Computed values

1. Al2InAs3 (space group P3m1): DFT (r2SCAN) cell volume per atom 25 A^3/atom
2. Be2CsBO3F2 (space group R32): PET-MAD-S 1.6 (machine-learned potential) cell volume per atom 14 A^3/atom [lab value: volume 13.58 Å³/atom (293 K, diffraction)]
3. Ca3PSb (space group Pmm2), -1.5% biaxial strain parallel to (010): PET-MAD-S 1.6 (machine-learned potential) cell volume per atom 34 A^3/atom
4. Al3Cu2 (space group Immm), uniaxial [100] strain of -0.8%: EAM (force field) cell volume per atom 13 A^3/atom
5. Nb4TaZrN6 (space group P3m1), +0.75% biaxial strain parallel to (0001): DFT (PBEsol) cell volume per atom 11 A^3/atom
6. WTiN2 (space group P-6m2), at p = 4 GPa: DFT (PBEsol) cell volume per atom 10 A^3/atom
7. ZrMoN2 (space group P-6m2): DFT (PBE) cell volume per atom 11 A^3/atom
8. ordered PbSe0.5Te0.5 (space group P4/mmm), P2/m atomic arrangement with 67% mixed pairs: DFT (PBEsol) cell volume per atom 31 A^3/atom
9. AlSbO4 (space group P-421m): DFT (PBEsol) cell volume per atom 10 A^3/atom
10. PtTiSi (space group Pnma): PET-MAD-S 1.6 (machine-learned potential) cell volume per atom 15 A^3/atom
11. ReHfS2Se2 (space group P3m1): rev-vdW-DF2 cell volume per atom 21 A^3/atom
12. SrLa2SnO6 (space group P21/c), at 1.5 GPa: DFT (PBEsol) cell volume per atom 15 A^3/atom
13. GaOsCa2O6 (space group Fm-3m): MACE-MPA-0 (machine-learned potential) (remark: not the ground state) cell volume per atom 12 A^3/atom
14. Cr2Ca2O5 (space group Pbam), -1% biaxial strain parallel to (001): DFT (r2SCAN) (remark: not the ground state) cell volume per atom 11 A^3/atom
15. rock-salt ZnO (space group Fm-3m): SevenNet-0 (machine-learned potential) cell volume per atom 10 A^3/atom [lab value: ZnO (P63mc): volume 11.90 Å³/atom (298 K, diffraction)]
16. Ti (space group P6/mmm): GFN1-xTB (tight binding) cell volume per atom 18 A^3/atom [lab value: Ti (P63/mmc): volume 17.66 Å³/atom (diffraction)]
17. V2SSe2 (space group P-3m1), at p = 1 GPa: PBE+D3(BJ) cell volume per atom 21 A^3/atom
18. VZr2N3 (space group C2/m): DFT (PBEsol) cell volume per atom 11 A^3/atom
19. GeSb2S2Te2 (space group R3m), +2% biaxial strain parallel to (0001): rVV10 cell volume per atom 29 A^3/atom
20. GeTi2O6 (space group C222): DFT (PBE) cell volume per atom 19 A^3/atom
21. GaCoCr2 (space group Fm-3m), at p = 6 GPa: DFT (PBE) cell volume per atom 12 A^3/atom
22. ordered Ta0.6Nb0.4C (space group R-3m), uniaxial [11-20] strain of -1%: DFT (PBEsol) cell volume per atom 11 A^3/atom
23. TiMgO3 (space group R-3c), at p = 12 GPa: MACE-MPA-0 (machine-learned potential) cell volume per atom 10 A^3/atom [lab value: TiMgO3 (R-3) at ambient pressure: volume 10.25 Å³/atom (diffraction)]
24. Pt8PI (space group P-4): PET-OMat-S (machine-learned potential) (remark: doubtful: it relaxed to a cell whose proportions differ from the given one's by over 8%) cell volume per atom 17 A^3/atom